{"compound": "ThCr2Si2-type BaPd2As2", "method": "revPBE", "atomic volume [Å³ per atom]": 22.6}
{"compound": "TiTaO4", "space_group": "P-4m2", "system": "at 16 GPa", "method": "HSE", "magnetization M [Bohr magnetons per atom]": 0.17}
{"compound": "BaMg2Al2", "space_group": "Cm", "method": "PET-OMat-S (machine-learned potential)", "frequency of the lowest Γ-point optical mode (negative values denote imaginary frequencies) [1/cm]": 62.79}
{"compound": "zinc-blende InSb", "space_group": "F-43m", "experiment": "volume 33.85 Å³/atom (diffraction)", "method": "PET-OMAD-S (machine-learned potential)", "atomic volume [Å³ per atom]": 34.6}
{"compound": "MnAsP4", "space_group": "Pna21", "method": "GGA-PBE", "atomic volume [Å³ per atom]": 15.9}
{"compound": "Nb4VN5", "space_group": "I4/mmm, no. 139", "method": "HSE", "largest atomic spin magnetic moment [μ_B]": 1.539}
{"compound": "MnPtTe2", "space_group": "P-3m1, no. 164", "method": "DFT-LDA", "heat of formation [eV per atom]": -0.04}
{"compound": "Li3AuO", "space_group": "Pm-3m, no. 221", "method": "GGA-PBEsol", "heat of formation [eV per atom]": -1.17}
{"compound": "La2O2Te", "space_group": "I4/mmm, no. 139", "system": "+2% biaxial strain in the (001) plane", "method": "HSE", "calculated minimum vertical band gap [eV]": 3.059}
{"compound": "CrNbCN", "space_group": "R3m, no. 160", "method": "GGA-PBEsol", "density [g/cm³]": 7.299, "avg. NN distance r_NN [angstrom]": 2.082, "lattice parameter a [angstrom]": 3.058, "lattice constant c [angstrom]": 14.40, "mean Cr-site bond distance (CN = 6) [angstrom]": 2.099}
{"compound": "WMoS4", "space_group": "P-6m2", "system": "+0.75% biaxial strain in the (0001) plane", "experiment": "unstrained WMoS4 (alloy, P63/mmc): band gap 1.4 eV (photoluminescence at ambient conditions)", "method": "PBE+D3(BJ)", "calculated electronic band gap [eV]": 0.79}
{"compound": "GeGa4Te7", "space_group": "P-3m1, no. 164", "method": "rev-vdW-DF2", "heat of formation [eV per atom]": -0.16}
{"compound": "GaN", "space_group": "P6_3/mmc, no. 194", "method": "RPBE", "energy difference ΔE with respect to the wurtzite phase [meV atom⁻¹]": 621.5}
{"compound": "ZrSiO4", "space_group": "Cmmm", "experiment": "ZrSiO4 (I41/amd): volume 10.88 Å³/atom (diffraction)", "method": "r²SCAN", "atomic volume [Å³ per atom]": 10.3}
{"compound": "BaCuNiF7", "space_group": "C2", "method": "PBE+U", "lattice parameter a [angstrom]": 10.85, "unit-cell edge length b [angstrom]": 9.928, "lattice constant c [angstrom]": 5.577, "cell angle beta (conventional cell) [deg]": 117.3}
{"compound": "Co3Ag", "space_group": "P-6m2, no. 187", "method": "EAM (force field)", "Hill shear modulus [GPa]": 51.38, "VRH Young's modulus [GPa]": 138.8, "stiffness matrix element C11 [GPa]": 224.1, "stiffness matrix element C12 [GPa]": 133.2, "stiffness matrix element C13 [GPa]": 105.0, "stiffness matrix element C33 [GPa]": 257.5}
{"compound": "LiRu6P4", "space_group": "P-6m2", "method": "DFT-LDA", "heat of formation [eV per atom]": -0.57}
{"compound": "IrPd2NiGe2", "space_group": "P-4m2, no. 115", "method": "GGA-PBEsol", "lattice parameter a [angstrom]": 3.673, "lattice constant c [angstrom]": 6.356, "density [g/cm³]": 11.80, "avg. NN distance r_NN [angstrom]": 2.423, "minimum distance from Ge to its nearest neighbors [angstrom]": 2.420, "longest Ge–neighbour distance in the first coordination sphere [angstrom]": 2.706}
{"compound": "TiO2(B)", "space_group": "C2/m, no. 12", "experiment": "TiO2 (anatase, I41/amd): smallest direct gap 3.5 eV", "method": "HSE", "calculated minimum vertical band gap [eV]": 4.500}
{"compound": "monoclinic WO3", "space_group": "P21/c", "system": "+1% biaxial strain in the (001) plane", "method": "PET-OMat-S (machine-learned potential)", "remark": "doubtful", "E_strain [meV atom⁻¹]": 3.779, "average in-plane stress (tensile positive) [GPa]": 3.937}
{"compound": "high quartz (SiO2)", "experiment": "SiO2 (amorphous): electron mass 0.5 m_e (film, tunnelling effective mass, thermally grown thin oxide, Fowler-Nordheim tunnelling)", "method": "PBE+D3(BJ)", "average electron effective mass [m₀]": 0.53}
{"compound": "In4GaAlAs6", "space_group": "P3m1", "method": "PET-MAD-S 1.6 (machine-learned potential)", "heat of formation [eV per atom]": -0.40}
{"compound": "MgZnSnGeO6", "space_group": "R3, no. 146", "system": "at 2 GPa", "method": "HSE06@PBE", "calculated minimum vertical band gap [eV]": 4.452}
{"compound": "Au2In3Sb", "space_group": "R3m, no. 160", "method": "PET-OMat-S (machine-learned potential)", "bulk elastic modulus [GPa]": 53}